DFT results

| Compound | Space group | System | Method | Remark | Result | experiment |
|---|---|---|---|---|---|---|
| CaCu2Zn3 | P6/mmm, #191 | - | r²SCAN | - | D_calc 6.26 g/cm³; energy relative to the most stable decomposition products -11 meV per atom; energy of cohesion 2.62 eV atom⁻¹; electronic DOS g(EF) 0.39 per eV per atom | - |
| Mo3Se4 | R-3, #148 | - | r2SCAN+rVV10 | - | elongation of the equilibrium morphology 1; equilibrium morphology flatness 1.03; average surface energy γ_avg of the Wulff particle 0.522 J/m²; formation energy of a 5-nanometer particle -0.497 eV atom⁻¹; ECS sphericity 0.88 | - |
| FeGaTeO6 | P-31c | (10-10) surface | r²SCAN | - | surface energy per unit area 1.06 J/m² | - |
| wolframite-type nickel tungsten oxide | - | - | a learned potential, on slabs that it relaxed and DFT didn't | - | weighted surface energy ⟨γ⟩ from the Wulff construction (slabs optimised with an ML potential, not with DFT) 1.05 J/m²; area fraction of the dominant facet family in the Wulff shape (MLIP-relaxed slabs, no DFT relaxation) 29 %; flatness of the Wulff polyhedron based on surface slabs relaxed only with a machine-learned force field 1.22; elongation of the equilibrium crystal shape from slabs relaxed with a machine-learned potential rather than DFT 1.124; Wulff particle sphericity Ψ (surface slabs relaxed by a machine-learning force field, not DFT) 0.92 | - |
| Ba4TiBi4 | P-43n, #218 | - | HSE06 | - | calculated smallest direct gap 1.36 eV; calculated E_gap with SO coupling 0.93 eV | - |
| CaRu2B2 | I4/mmm, #139 | C_i center | PBEsol | with one B atom pushed out of its site | E_bind (single C interstitial) -1.02 eV; effective volume of one added carbon atom -4.1 Å³ | - |
| Zr2NiGa3 | P2/m, #10 | - | r²SCAN | - | mean atomic volume 16.6 Å³/atom | - |
| Sc3Ru3SiP2 | P-62m, #189 | - | r²SCAN | - | heat of formation -1.26 eV atom⁻¹ | - |
| Nb5GaSb2 | I4/mcm | (321) surface | r²SCAN | - | surface energy per unit area 1.84 J/m² | - |
| Zr6Co23 | Fm-3m, #225 | - | r2SCAN+rVV10 | - | mean atomic volume 12.9 Å³/atom | volume 13.17 Å³/atom (diffraction) |
| Ca8La8Mn7Fe8TiO48 | P1 | - | r2SCAN+U | - | bulk modulus K 186 GPa | - |
| Na5Hf2F13 | C2/m | - | r²SCAN | - | ion-clamped dielectric constant (r²SCAN) 2.02 | - |
| Al5Se8 | F-43m, #216 | - | r2SCAN+rVV10 | - | heat of formation -0.89 eV atom⁻¹ | - |
| SrHf(BO3)2 | R-3, #148 | - | HSE06 | - | calculated electronic band gap 7.09 eV | - |
| Nb3B2(211) surface | P4/mbm, #127 | - | r²SCAN | - | electron work function 3.88 eV | Nb3B2 (P4/mbm): work function 3.35 eV (extrapolated to 0 K from linear high-temperature dependence) |
| Ti2Pd9Sb(001) surface | P4/mmm, #123 | - | RPA, on RPBE's structures | - | adsorption energy ΔE_ads of H at the random-phase approximation (RPA) level -0.48 eV | - |
| Sb2TeS2 | R3m, #160 | - | r2SCAN+rVV10 | - | mean atomic volume 26.9 Å³/atom | - |
| SrIrTeO6 | P312, #149 | - | r²SCAN | - | modulus of rigidity 46 GPa; Young's modulus of elasticity 121 GPa | - |
| Y16Rh15Sn | Fm-3m, #225 | - | r²SCAN | - | magnetic moment 0.00 μB per atom | - |
| NbNiAs(112) surface | Pnma, #62 | spin polarization neglected | r²SCAN | - | surface energy per unit area 1.45 J/m² | - |
| Ti2V4O9 | P-3c1, #165 | element: V | r2SCAN+U+V | - | average U value from linear response theory with r²SCAN 6.23 eV; r2SCAN linear-response inter-site V averaged over the ligands 1.21 eV | - |
| SrCu3O4 | Cmmm, #65 | - | r²SCAN | - | magnetic moment 0.00 μB per atom | - |
| MgTa2N4 | Cmcm, #63 | - | DD-RSH-CAM with spin-orbit coupling | - | calculated electronic band gap 1.28 eV | - |
| NaCaMgAlSi4O12 | C2 | - | r2SCAN+rVV10 | - | D_calc 3.34 g/cm³; energy relative to the most stable decomposition products 2 meV per atom; energy of cohesion 6.27 eV atom⁻¹ | - |